Simulation summary

Calculations on tetragonal strontium stannate (at 1.5 GPa) with rigid-ion Morse (force field) yield an average volume per atom of 13 A^3/atom. As measured, SrSnO3 (Pnma) at ambient pressure has a volume of 13.07 Å³/atom (diffraction). Calculations on Al<sub>6</sub>N<sub>2</sub>P<sub>3</sub>As in P3m1, #156 (+2% biaxial strain in the (0001) plane) with r²SCAN yield an average volume per atom of 18 A^3/atom.